- Na2FeTeO6 (P-1): GGA-PBE cell volume per atom 11.3 Å³/atom
- orthorhombic lead zinc tungstate (Imm2): r2SCANh cell volume per atom 13.9 Å³/atom
- LaScSiO5 (C2/c): GGA-PBE cell volume per atom 13.2 Å³/atom
- NaUN2 (I41/amd): GGA-PBE cell volume per atom 14.6 Å³/atom
- triclinic Li$_{3}$Co$_{2}$(PO$_{4}$)(P$_{2}$O$_{7}$) (P1): r2SCAN+U cell volume per atom 11.0 Å³/atom
- orthorhombic RbReCl$_{4}$ (Cmcm): r2SCAN+rVV10 cell volume per atom 25.7 Å³/atom
- orthorhombic CsSc$_{2}$Se$_{6}$ (Immm): r2SCAN meta-GGA cell volume per atom 28.4 Å³/atom
- orthorhombic LaLu$_{2}$BiO$_{6}$ (Pmc2$_{1}$): r2SCAN meta-GGA cell volume per atom 14.6 Å³/atom
- hexagonal LuMn$_{6}$Sn$_{6}$ (P6/mmm): r2SCAN meta-GGA cell volume per atom 19.0 Å³/atom
- tetragonal Sc$_{6}$NiSi$_{2}$ (I4/mcm): GGA-PBE cell volume per atom 20.0 Å³/atom
- rhombohedral MnNiGe (R3m): r2SCAN meta-GGA cell volume per atom 13.9 Å³/atom
- hexagonal CuGa$_{2}$AlO$_{5}$ (P$\bar{6}$m2): HSE06 hybrid DFT cell volume per atom 10.2 Å³/atom
- orthorhombic PbBiO$_{4}$ (Cmmm): r2SCAN meta-GGA cell volume per atom 14.7 Å³/atom
- triclinic GeAsF$_{7}$ (P1): rev-vdW-DF2 cell volume per atom 16.8 Å³/atom
- Na2Te (Fm-3m): r2SCAN+rVV10 cell volume per atom 31.5 Å³/atom; vs experiment: volume 32.42 Å³/atom (diffraction)
- KCuO (I4/mmm): r2SCAN+rVV10 cell volume per atom 19.1 Å³/atom; vs experiment: volume 19.82 Å³/atom (diffraction)
- Sr3Tb2Si3O12 (Ia-3d): HSE06 hybrid DFT cell volume per atom 13.4 Å³/atom
- rhombohedral Na$_{2}$NiRhO$_{6}$ (R3): r2SCAN+U cell volume per atom 11.4 Å³/atom
- hexagonal TlYF$_{6}$ (P$\bar{6}$m2): optB86b-vdW cell volume per atom 11.8 Å³/atom
- Te (I4/mmm): GGA-PBE cell volume per atom 32.9 Å³/atom; vs experiment: Te (P3121): volume 33.94 Å³/atom (diffraction)
- hexagonal Ba$_{2}$MnTcO$_{6}$ (P6$_{3}$mc): r2SCAN meta-GGA cell volume per atom 13.3 Å³/atom
- CuB9N9I (P-6): r2SCAN meta-GGA cell volume per atom 11.8 Å³/atom
- rhombohedral CrV(BO$_{3}$)$_{2}$ (R$\bar{3}$): GGA-PBE cell volume per atom 9.0 Å³/atom
- hexagonal Ca$_{3}$Ni$_{13}$B$_{2}$ (P6/mmm): GGA-PBE cell volume per atom 13.0 Å³/atom